DFT results

bcc molybdenum, +1.6% equibiaxial strain in (110), other strain components zero / r2SCAN / density of electronic states g(E) within roughly 0.2 eV on either side of the Fermi level 0.578 states/eV per atom / average Fermi velocity 8.010 10⁵ m/s / intraband plasma frequency ωp (isotropic average) 8.339 eV / orientation-averaged ρλ product 6.516 10⁻¹⁶ Ω m² / strain energy per atom 14.78 meV atom⁻¹ / mean in-plane stress σ∥ (positive = tensile) 9.163 GPa [observed: Mo (Im-3m): product of resistivity and mean free path 6.2 10⁻¹⁶ Ω m² (film, 295 K, by Fuchs' model, Fuchs-Sondheimer fit of resistivity against thickness); unstrained Mo (Im-3m): plasma energy 7.5 eV]
tantalum tungsten molybdenum carbide (TaWMo₂C₄) (space group P2/m) / HISS+SOC / density of electronic states g(E) within roughly 0.2 eV on either side of the Fermi level 0.398 states/eV per atom
ZnSnPAs (space group R3m) / MACE-MPA-0 (machine-learned potential) / incompressibility 50 GPa
intermetallic BaPt₄Cd (space group F4̄3m), -2% (001) biaxial strain / HSE06 / lowest optical phonon frequency at Γ (imaginary shown as negative) 62.49 cm-1
GaB₂P₂Sb (space group P3m1) / r2SCAN / hole effective mass mh* harmonically averaged over directions 0.230 m₀
Lu₄S₃O₄ (space group Amm2) / RS-DDH / computed direct band gap 3.098 eV
TlCd₂BO₃BrCl (space group R3) / r2SCAN / ΔEf -1.59 eV/atom
scandium indium nitride (ScInN₂) (space group P4̄m2), +1.5% axial strain along [001] at fixed cross-section / rSCAN / strain energy per atom 1.169 meV atom⁻¹ / uniaxial normal stress (compression negative) 2.589 GPa
intermetallic Ta₃Ru₄Cu (space group Pmmm), [001] axis strained uniaxially by +4.5% / rev-vdW-DF2 / density of electronic states g(E) within roughly 0.2 eV on either side of the Fermi level 0.373 states/eV per atom
nickel monoaluminide (space group P2₁3) / r2SCAN+SOC / volume 12.0 A^3/atom [observed: NiAl (Pm-3m): volume 11.96 Å³/atom (diffraction)]
intermetallic RuCu₂Al₃ (space group P3̄m1) / r2SCAN / calculated density 6.567 g/cm^3 / avg. NN distance rNN 2.534 Å / a 4.163 Å / lattice parameter c 5.207 Å / mean distance d_avg of the 8 nearest atoms from the Ru site 2.575 Å
MoNb4N5 (space group P-6m2) / HSE06 / elastic constant C33 847.9 GPa / elastic constant C44 223.6 GPa / Poisson's ratio (Voigt–Reuss–Hill average) 0.225 / longitudinal wave speed cL in a polycrystal 8.963 km/s / aggregate shear-wave velocity VS 5.341 km/s / θD from elastic constants 804.0 K
HfMo2Se5Te (space group Cm) / optB86b-vdW / computed energy band gap 0.00 eV
rock-salt yttrium nitride (space group Fm3̄m), +3% axial strain along [001] at fixed cross-section / PET-OMAD-S (machine-learned potential) (remark: without LO-TO splitting) / top zone-centre optical mode 247 cm-1
intermetallic HgCu (space group P6̄m2) / r2SCAN / ΔEf 0.26 eV/atom
titanium tungsten boride (Ti₂WB₆) (space group R3̄m) / PET-OMat-S (machine-learned potential) / elastic constant C44 228.6 GPa / Poisson's ratio (Voigt–Reuss–Hill average) 0.170 / longitudinal wave speed cL in a polycrystal 8.718 km/s / aggregate shear-wave velocity VS 5.496 km/s / θD from elastic constants 879.8 K
intermetallic Ba₂ZnPb (space group Fm3̄m) / HSE06 / longitudinal wave speed cL in a polycrystal 2.800 km/s / aggregate shear-wave velocity VS 1.697 km/s / θD from elastic constants 166.4 K
B-type scandium oxide (space group C2/m), +1.5% axial strain along [001] at fixed cross-section / r2SCAN+rVV10 / strain energy per atom 2.880 meV atom⁻¹ / uniaxial normal stress (compression negative) 5.503 GPa
yttrium indium gallium nitride (YIn₆GaN₈) (space group P3m1) / PET-OMAD-S (machine-learned potential) / ΔEf -0.25 eV/atom
SnGeSe₄ (space group C2) / r2SCAN / ω_max(Γ) of the simulation cell 295.5 cm-1 / energy relative to the composition-weighted average of GeSe₂ and SnSe₂ in their I4̄2d forms -1.800 meV atom⁻¹
magnesium cadmium zinc telluride (MgCdZnTe₃) (space group R3m) / r2SCAN (remark: without LO-TO splitting) / top zone-centre optical mode 265 cm-1
tantalum niobium vanadium carbide (Ta₂NbV₃C₃) (space group P3m1) / PBEsol / incompressibility 243 GPa
VSeTe (space group P3m1) / MS2 / total magnetic moment per atom 0.45 μB/atom
CaBi2S4 (space group C2/m) / r2SCAN / calculated density 4.865 g/cm^3 / avg. NN distance rNN 2.700 Å / a 13.66 Å / b-axis length 4.033 Å / lattice parameter c 7.454 Å / lattice angle β of the conventional cell 103.0 °
lutetium indium selenide (LuInSe₂) (space group R3m), -0.5% (0001) biaxial strain / r2SCAN / strain energy per atom 0.372 meV atom⁻¹ / mean in-plane stress σ∥ (positive = tensile) -0.429 GPa
HgPbSn2Te4 (space group P2/m) / HSE06 / density of electronic states g(E) within roughly 0.2 eV on either side of the Fermi level 0.204 states/eV per atom
Y2PtZn (space group Amm2) / PBEsol / density of electronic states g(E) within roughly 0.2 eV on either side of the Fermi level 0.794 states/eV per atom / average Fermi velocity 3.164 10⁵ m/s / G_Hill 24.76 GPa / Young's modulus (Voigt–Reuss–Hill average) 67.80 GPa / intraband plasma frequency ωp (isotropic average) 3.576 eV / orientation-averaged ρλ product 15.82 10⁻¹⁶ Ω m²
C49 hafnium disilicide / HSEsol / lowest optical phonon frequency at Γ (imaginary shown as negative) 116.4 cm-1
Au₃TaS₃Te (space group R3m) / r2SCAN / volume 27.0 A^3/atom
TiNbGe (space group P-62m) / PBEsol / lowest optical phonon frequency at Γ (imaginary shown as negative) 122.2 cm-1
AlB2 (space group P6/mmm) / r2SCAN / calculated density 3.183 g/cm^3 / avg. NN distance rNN 1.945 Å / a 2.995 Å / lattice parameter c 3.263 Å / mean interatomic distance between aluminum and its 12 nearest neighbouring atoms 2.378 Å [observed: density 3.19 g/cm³ (hexagonal, X-ray), a = 3, c = 3.24 Å (hexagonal)]
intermetallic TiIrAgCu (space group F4̄3m) / r2SCAN+SOC / volume 14.6 A^3/atom